We ran PET-OMat-S (machine-learned potential) on Zn2LaSrSi2 in C2/m and found that its volume is 23.5 Å³ per atom. When YInS3 in Cm is calculated with r2SCAN+D3(BJ), the volume is 25.3 Å³ per atom. When Ti6Mn3Tl2In in Cmmm is calculated with r²SCAN, the volume is 16.2 Å³ per atom. We ran rVV10 on Ca2Fe3CoSi4 in C222 and found that its volume is 15.4 Å³ per atom. When ordered YTe0.5S0.5 in R3m is calculated with r²SCAN, the volume is 25.0 Å³ per atom. In the lab, HfSi2 (Cmcm) shows a volume of 16.23 Å³/atom (diffraction). When C49 HfSi2 in Cmcm is calculated with MACE-MPA-0 (machine-learned potential), the volume is 16.1 Å³ per atom. We ran DFT-LDA on Sr2CP2ClBr in Cm and found that its volume is 26.1 Å³ per atom. We ran r²SCAN on Ge2SiC in Pmm2 (remark: doubtful: the k-mesh, or the interpolation on it, may be too coarse) and found that its volume is 15.9 Å³ per atom. When SnGe3O8 in C2/m is calculated with r²SCAN, the volume is 10.0 Å³ per atom. We ran HSE on SrCuCl4 in I4/mcm (remark: not the ground state) and found that its volume is 25.3 Å³ per atom. When La6Al3ZnCd2 in Cmmm is calculated with vdW-DF3-opt2, the volume is 27.6 Å³ per atom. When SrBa2S3 in Immm is calculated with SOGGA11, the volume is 32.1 Å³ per atom. When Al4WTi3 in C2 is calculated with BEEF-vdW, the volume is 15.9 Å³ per atom. We ran GGA-PBEsol on SnCuPdAg in I-4m2 and found that its volume is 15.8 Å³ per atom. We ran PET-OMat-S (machine-learned potential) on WAs2 in C2/m (under uniaxial strain of +1% in the [010] direction) and found that its volume is 17.4 Å³ per atom. When CoTe in P63/mmc is calculated with HSE, the volume is 17.1 Å³ per atom. When RuNb5 in P4/mmm is calculated with GGA-PBEsol, the volume is 16.8 Å³ per atom. When Cu5Ge in Cmmm is calculated with DFT-LDA, the volume is 11.6 Å³ per atom. We ran GGA-PBEsol on In2Rh in Cmc21 (under uniaxial strain of +3% in the [001] direction) and found that its volume is 21.8 Å³ per atom. We ran PET-OMat-S (machine-learned potential) on In3GaAlN5 in Cm (at 4 GPa) and found that its volume is 13.6 Å³ per atom. We ran GAM on AlInPSb in P2221 and found that its volume is 28.3 Å³ per atom. When Bi2OS2 in P4/nmm is calculated with HSE06+D3, the volume is 21.5 Å³ per atom. We ran GGA-PBEsol on Sr4SbTe2Cl in I4/mmm and found that its volume is 34.8 Å³ per atom. As measured, SiBr3 (C2/m) at ambient pressure has a volume of 33.76 Å³/atom (173 K, diffraction). When SiBr3 in R-3 (under 4 GPa) is calculated with SevenNet-l3i5+D3(BJ) (machine-learned potential), the volume is 26.2 Å³ per atom. We ran MACE-MPA-0 (machine-learned potential) on Ac2Ba2O4IBr in Amm2 and found that its volume is 27.3 Å³ per atom. When PbCsBr3 (Pnma) is measured, the volume is 39.66 Å³/atom (293 K, diffraction). We ran TPSS on PbCsBr3 in I4/mcm and found that its volume is 42.2 Å³ per atom. When Zn2Pt2Rh2NbTi in C222 is calculated with GGA-PBEsol, the volume is 14.4 Å³ per atom. When Nb2Li2Se3O in P3m1 is calculated with r²SCAN, the volume is 16.0 Å³ per atom. We ran r²SCAN on Y2NiZnSi2 in Pmm2 and found that its volume is 18.9 Å³ per atom. When Si2CGe in I-42d is calculated with GFN1-xTB (tight binding), the volume is 16.1 Å³ per atom. When CrSiTe3 in R-3 (under uniaxial strain of +1.6% in the [1-100] direction) is calculated with PET-OMat-S+D3(BJ) (machine-learned potential), the volume is 26.1 Å³ per atom. When Sn3Ge2Pb in I-4m2 is calculated with mBEEF, the volume is 31.6 Å³ per atom.